Calculated properties

When Y2NbRu3 (space group P4/mmm) is calculated with anisotropic Eliashberg theory in PBEsol, the superconducting temperature by anisotropic Eliashberg theory is 0.0 K. When BiPdTe (space group P3m1) is calculated with anisotropic Eliashberg theory in PBEsol, the superconducting temperature by anisotropic Eliashberg theory is 2.3 K. In experiments on BiPdTe (C2), the superconducting temperature is 1.2 K. When LiZn$_6$Al (space group Fm-3m) is calculated with anisotropic Eliashberg theory in PBEsol, the superconducting temperature by anisotropic Eliashberg theory is 0.9 K. When Li$_2$Ir (space group P6/mmm) is calculated with anisotropic Eliashberg theory in PBEsol, the superconducting temperature by anisotropic Eliashberg theory is 0.0 K. When KIrAs (space group P4/nmm) is calculated with anisotropic Eliashberg theory in PBEsol, the superconducting temperature by anisotropic Eliashberg theory is 0.7 K. When LaPd$_5$ (space group Cmmm) is calculated with anisotropic Eliashberg theory in PBEsol, the superconducting temperature by anisotropic Eliashberg theory is 0.0 K. We ran anisotropic Eliashberg theory in PBEsol on BaIrAs (space group P2$_1$3) and found that its superconducting temperature by anisotropic Eliashberg theory is 0.0 K. We ran anisotropic Eliashberg theory in PBEsol on BaPtSb (space group P-6m2) and found that its superconducting temperature by anisotropic Eliashberg theory is 3.3 K. In experiments on it, the superconducting temperature is 1.64 K (by heat capacity, on single crystals). We ran anisotropic Eliashberg theory in PBEsol on Sc$_2$PbC MAX phase and found that its superconducting temperature by anisotropic Eliashberg theory is 0.3 K. When CaMg$_2$Au (space group Cmcm) is calculated with anisotropic Eliashberg theory in PBEsol, the superconducting temperature by anisotropic Eliashberg theory is 0.0 K. When A15 Mo$_3$Ge is calculated with anisotropic Eliashberg theory in PBEsol, the superconducting temperature by anisotropic Eliashberg theory is 1.1 K. Experiment gives Mo3Ge (Pm-3n) a superconducting temperature of 1.43 K (A15). We ran anisotropic Eliashberg theory in PBEsol on SrIn$_2$Ga$_2$ (space group I4/mmm) and found that its superconducting temperature by anisotropic Eliashberg theory is 0.0 K.